1. CoAl (space group #198): DFT (r2SCAN) density 6.066 g/cm3, mean distance to the closest neighbouring atom 2.356 Å, a-axis lattice constant 4.548 Å, mean nearest-neighbour (NN) distance of cobalt for a coordination number of 7 2.438 Å [experimental value: CoAl (B2, Pm-3m): density = 6.14 g/cm³ (from lattice parameters)]
2. PuOsB4 (space group #65): PBEsol+SOC (remark: not the ground state) magnetization M 0.64 μ_B/atom
3. Y4AuAsSe2 (space group #10), neutral missing gold atom, 32-atom simulation cell: DFT (r2SCAN) DOS near E_F (about ±0.4 eV) 0.508 states/eV per atom
4. FeSi2 (space group Cmce), Be substituting for Si (site 2 of 2), 1 in 16: MACE-MPA-0 (machine-learned potential) substitution energy 0.59 eV
5. BaAg2SiSe2Te2 (100) (space group #5), film thickness 3.7 Å: HISS IP 6.07 eV
6. CsAlSe2 (space group Ama2): DFT-PBEsol computed band gap E_g 2.74 eV
7. Au2CuIn2Sn (space group R3m), neutral O interstitial, 24-atom cell: DFT-PBEsol greatest distance moved by any host atom 1.171 Å
8. Zr3O2, thin (10-11)-oriented layer, around 12 angstroms thick, outermost zirconium swapped out for hafnium: OFR2 vacuum work function 3.05 eV
9. ordered ZrIn0.5Al0.5 (space group #119), indium-site cadmium, x_Cd = 11.1%: DFT (r2SCAN) a-axis lattice constant 4.168 Å, unit-cell parameter c 9.688 Å, average nearest-neighbor distance at the 12-coordinate dopant site 3.107 Å, volumetric strain based on volume per atom -0.286 %
10. ScPS4, scandium-site tin in a sheet, 1 in every 6 substituted: DFT (r2SCAN) CBM depth below vacuum 5.58 eV
11. NbW3Mo2 (space group #123), tungsten-site vanadium (next to 8 W), 1 in every 12 substituted: DFT-PBEsol DOS near E_F (about ±0.4 eV) 0.482 states/eV per atom
12. La4InTe3 (100) (space group #139), film thickness 16.0 Å: BLYP DOS near E_F (about ±0.2 eV) 0.491 states/eV per atom
13. B20 RuGe (space group #198), germanium-site tin, x_Sn = 25%: HSE03 computed largest eigenvalue gap in the neighborhood of the Fermi level 0.363 eV, computed electronic gap between occupied and empty levels 0.363 eV [experimental value: undoped RuGe (B20 cubic, P213): band gap = 0.15 eV (ceramic, electrical resistivity)]
14. SrMg2PtIn (space group I4mm), (100) surface, 6.6 Å film: DFT (LDA) (remark: doubtful: it includes the strain energy of another functional's geometry) surface energy per unit area 1.04 J/m2
15. SrFeRhAs2 (space group I-4m2), (100) surface, 6.0 Å film: DFT-PBEsol surface energy per unit area 1.31 J/m2
16. CoCu3Al5 (space group #5), aluminum-site lead (next to 4 Cu), 1 in every 20 substituted: hybrid DFT (HSE06) (remark: doubtful: the cells may be in different spin or electronic states, so their differences needn't come from the stated change) DOS near E_F (about ±0.4 eV) 0.265 states/eV per atom, electron spin polarization in an energy window around E_F -2.46 %, net spin magnetic moment per cell 8.017 μB, largest local magnetic moment (spin contribution) 2.045 μB
17. Ba3V2O8 (space group #166), oxygen-site phosphorus (5-fold site), x_P = 3.12%: hybrid DFT (HSE06) computed largest eigenvalue gap in the neighborhood of the Fermi level 1.688 eV, computed electronic gap between occupied and empty levels 1.688 eV, net spin magnetic moment per cell 1 μB, largest local magnetic moment (spin contribution) 0.423 μB [experimental value: undoped Ba3V2O8 (R-3m): optical gap = 3.57 eV (powder, diffuse reflectance edge)]
18. YIr2B2 (010) (space group #70), film thickness 6.9 Å: hybrid DFT (HSE06) (remark: doubtful: it includes the strain energy of another functional's geometry) surface energy per unit area 2.09 J/m2
19. stannite-type Cu2ZnSnS4, zinc-site iron, 1 in every 4 substituted: HISS computed largest eigenvalue gap in the neighborhood of the Fermi level 1.923 eV, computed electronic gap between occupied and empty levels 1.923 eV, net spin magnetic moment per cell 4 μB, largest local magnetic moment (spin contribution) 3.578 μB
20. ordered Hf0.5Ti1.5Al (space group #164), aluminum-site lead, 1 in every 12 substituted: DFT (r2SCAN) DOS near E_F (about ±0.4 eV) 0.910 states/eV per atom
21. IrAgPtNiAl4 (space group #38): SCAN+rVV10 (remark: doubtful: it includes the strain energy of another functional's geometry) energy of mixing ΔE_mix (reference states: IrPt2NiAl4 and IrAg2NiAl4, both in space group I4mm) 10.90 meV/atom
22. NbCo3Ni3Al (space group #38), aluminum-site tin, 1 in every 4 substituted: SevenNet-0 (machine-learned potential) substitution energy 1.05 eV
23. Zr2Pt3NiSi4 (space group #115), neutral missing nickel atom, 40-atom simulation cell: DFT (r2SCAN) (remark: doubtful: the average over energy may be far from the value at the Fermi level itself, and can even change the other way) DOS near E_F (about ±0.4 eV) 0.331 states/eV per atom
24. Na5CuAs2 (space group #12): DFT-PBEsol median energy of optical transitions 2.979 eV
25. La2AuGe, (110) film, about 10 Å thick (on the ordered crystal's own axes), with Lu for the outermost La: vdW-DF-cx vacuum work function 3.33 eV
26. Cu2SiTe3 (010) (space group #43), film thickness 18.7 Å: hybrid DFT (HSE06) computed band gap E_g 0.37 eV
27. NiFe (100) (space group #129), film thickness 7.3 Å: DFT-PBEsol surface energy per unit area 2.84 J/m2
28. La8SnBi4Te3 (space group R-3m), Mo substituting for Bi (site 1 of 2), 1 in 8: DFT-PBEsol substitution energy 5.37 eV
29. Ag9Zn2Ga (space group P4/mmm), neutral Zn vacancy, 24-atom cell, from the pure elements: PET-OMat-S (machine-learned potential) ΔE_f 0.79 eV
30. Pt2Pd2Ni5 (space group C2/m), (001) surface, 11.0 Å film: PET-OMat-S (machine-learned potential) surface energy per unit area 1.75 J/m2
31. Hf3ZrBi2P2 (space group #156), zirconium-site tantalum, 1 in every 4 substituted: DFT (r2SCAN) DOS near E_F (about ±0.4 eV) 0.267 states/eV per atom
32. Mg2Cd3HgS6 (space group #8), sulfur-site antimony (next to 3 Cd and 1 Mg), 1 in every 18 substituted: hybrid DFT (HSE06) computed largest eigenvalue gap in the neighborhood of the Fermi level 0.665 eV, net spin magnetic moment per cell 1 μB, largest local magnetic moment (spin contribution) 0.407 μB